DFT results

Within B3LYP, stannite CuMn$_{2}$InSe$_{4}$ is found to have a net magnetization of 0.00 μB per atom.
InGa$_{2}$P$_{2}$As in I$\bar{4}$m2, tetragonal ((001) in-plane biaxial strain of +3.6%) was studied in optB88-vdW, where its strain energy equals 17.91 meV atom⁻¹ and its mean in-plane stress (negative in compression) equals 3.252 GPa.
Within DD-PBE0, orthorhombic KCN in Pmmn, orthorhombic is found to have a calculated band-gap energy of 10.06 eV.
HgZn$_{3}$OTe$_{3}$ in R3m, rhombohedral was studied in hybrid DFT (HSE06), where its V/N equals 26.1 A^3/atom.
D019 Sc$_{3}$In was studied in vdW-DF-cx, where its N(E) within ~0.2 eV of E$_{F}$ equals 1.927 states/eV per atom.
SrRu$_{2}$GeAs in I4mm, tetragonal was studied in MACE-MPA-0 (machine-learned potential), where its highest zone-center phonon frequency of the computed cell equals 249.1 cm^-1.
Zn2SnSiAs4 in I-42m (at 1.5 GPa) was studied in MACE-MPA-0 (machine-learned potential) (remark: without LO-TO splitting), where its top zone-centre optical mode equals 379 cm^-1.
Ba4SbICl4 in Cm was studied in DFT (PBEsol), where its bulk modulus B equals 26 GPa.
Within BLYP+SOC, Fr$_{2}$BaCl$_{4}$ in I4/mmm, tetragonal is found to have a calculated minimum direct band gap of 4.201 eV.
Rb$_{2}$VF$_{4}$ in I4/mmm, tetragonal was studied in LC-ωPBE, where its calculated band-gap energy equals 8.94 eV.
Ag$_{3}$SeO$_{4}$F in P$\bar{4}$3m, cubic was studied in DFT (r2SCAN), where its hole effective mass (harmonic mean over directions) equals 1.683 m_e.
InPdAu$_{6}$ in I4/mmm, tetragonal was studied in DFT (PBEsol), where its N(E) within ~0.2 eV of E$_{F}$ equals 0.313 states/eV per atom, its Hill-averaged shear modulus G$_{H}$ equals 33.60 GPa, its VRH Young's modulus equals 94.36 GPa, its C$_{11}$ equals 193.8 GPa, its C$_{12}$ equals 159.9 GPa and its C$_{13}$ equals 144.8 GPa.
CoRhPt$_{4}$Al$_{6}$ in I4/mmm, tetragonal was studied in DFT (PBEsol), where its C$_{33}$ equals 196.5 GPa, its C$_{44}$ equals 89.39 GPa, its polycrystalline Poisson's ratio ν (Hill average) equals 0.352, its polycrystalline longitudinal sound velocity equals 4.844 km/s, its polycrystalline shear wave velocity equals 2.316 km/s and its Debye temperature derived from elastic moduli equals 324.0 K.
Ba$_{2}$SrCaO$_{4}$ in P2/m, monoclinic (shear strain of +1.8% between the [100] and [010] directions) was studied in DD-r²SCANH, where its calculated minimum direct band gap equals 4.850 eV.
Within SOGGA11, ZrTi$_{2}$Co$_{6}$Ge$_{3}$ in Immm, orthorhombic is found to have a formation enthalpy of -0.51 eV/atom.
Within hybrid DFT (HSE06), Al6AsPS4 in C2/m is found to have a V/N of 17.0 A^3/atom.
MgRuNi$_{2}$C in P4/mmm, tetragonal was studied in OFR2 (remark: doubtful: it includes the strain energy of another functional's geometry), where its formation enthalpy equals -0.14 eV/atom.
fluorite-type CoSi$_{2}$ in Fm$\bar{3}$m, cubic ((001) in-plane biaxial strain of +1%) was studied in PET-OMAD-S (machine-learned potential), where its V/N equals 12.6 A^3/atom. Experiment gives unstrained CoSi2 (Fm-3m) a volume of 12.87 Å³/atom (diffraction).
CoPt$_{2}$Cu in P4/mmm, tetragonal was studied in SCAN, where its N(E) within ~0.2 eV of E$_{F}$ equals 0.626 states/eV per atom, its Fermi-surface average of v$_{F}$ equals 5.133 10⁵ m/s, its spin polarization P close to the Fermi level equals -43.34 % and its largest local spin magnetic moment μ$_{spin}$ equals 2.234 μ_B.
VRhSb in F$\bar{4}$3m, cubic was studied in DFT (LDA), where its V/N equals 17.6 A^3/atom.
Within DFT (LDA), ScZr$_{3}$C in Pm$\bar{3}$m, cubic is found to have a N(E) within ~0.2 eV of E$_{F}$ of 0.984 states/eV per atom.
β-TiCu$_{3}$ was studied in r²SCAN+D3(BJ)-ATM, where its V/N equals 12.4 A^3/atom.
Cd5HgSe2Te4 in C2 was studied in PET-MAD-S 1.6+D3(BJ) (machine-learned potential), where its V/N equals 32.5 A^3/atom.
Within DFT (r2SCAN), MgZnSi$_{2}$Sb$_{3}$P in P1, triclinic (+1.6% [001] uniaxial strain) is found to have a V/N of 26.5 A^3/atom.